DFT results

rhombohedral GaS (R3̄m), -2% isotropic strain within the (101̄0) plane
functional: r2SCAN+D3(BJ)
calculated smallest direct gap: 2.106 eV
lab value: GaS (3-layer polytype, R-3m): band gap = 2.55 eV (film, room-temperature photoluminescence)

La7YO12 (Pm), at 12 GPa
functional: PBE0-1/3
calculated smallest direct gap: 5.402 eV
median energy of the optical transitions: 11.85 eV

rhombohedral Ca₄PdSe₆ (R3̄c)
functional: WC
calculated smallest direct gap: 0.234 eV

monoclinic CBr₄ (C2/c), at 8 GPa
functional: HSE06+D3
calculated smallest direct gap: 3.844 eV
hole mass (harmonic mean over directions): 1.826 m_e

YZn2SbO6 (R3)
functional: hybrid DFT (HSE06)
calculated smallest direct gap: 4.169 eV

triclinic C₂₂H₁₈O₂ (P1̄), at 2 GPa
functional: rev-vdW-DF2
calculated smallest direct gap: 1.923 eV

tetragonal Ba₄Hf₃S₁₀ (I4/mmm), applied [100]–[001] shear of +2.4%
functional: N12
calculated smallest direct gap: 1.048 eV

BaAl4O7 (C2/c), +3.6% uniaxial strain along [001], other dimensions held
functional: r2SCAN-L
calculated smallest direct gap: 4.027 eV

triclinic C₈H₁₂O₄ (P1̄)
functional: DD-RSH-CAM
calculated smallest direct gap: 8.113 eV

Ruddlesden-Popper Ba₂ZrO₄
functional: hybrid DFT (HSE06)
calculated smallest direct gap: 4.809 eV
shear modulus (Hill average): 60.55 GPa
Young's modulus (Hill average): 154.8 GPa
elastic constant C11: 227.6 GPa
elastic constant C12: 57.40 GPa
elastic constant C13: 70.88 GPa

C7H8N4Se (P21)
functional: DSH
calculated smallest direct gap: 4.611 eV

tetragonal Cd₂GeO₄ (I4/mmm)
functional: vdW-DF-C09
calculated smallest direct gap: 1.161 eV

tetragonal Sr₂Ca₂Sb₂Se (I4/mmm), using the Ba₂Ca₂Sb₂Se cell parameters
functional: hybrid DFT (HSE06)
calculated smallest direct gap: 1.510 eV
hole mass (harmonic mean over directions): 0.373 m_e

trigonal Mg₃Ga₃Si₂SbO₁₄ (P321)
functional: M06-2X
calculated smallest direct gap: 8.445 eV

hexagonal WS₂ (P6̄m2), at 4.5 GPa
functional: r2SCAN+rVV10
calculated smallest direct gap: 2.071 eV
lab value: WS2 (phase not stated) at ambient pressure: smallest direct gap = 2.06 eV (77 K, A exciton transition energy, exciton binding not added)

B3AlP3As (Pmm2)
functional: GFN1-xTB (tight binding)
calculated smallest direct gap: 0.810 eV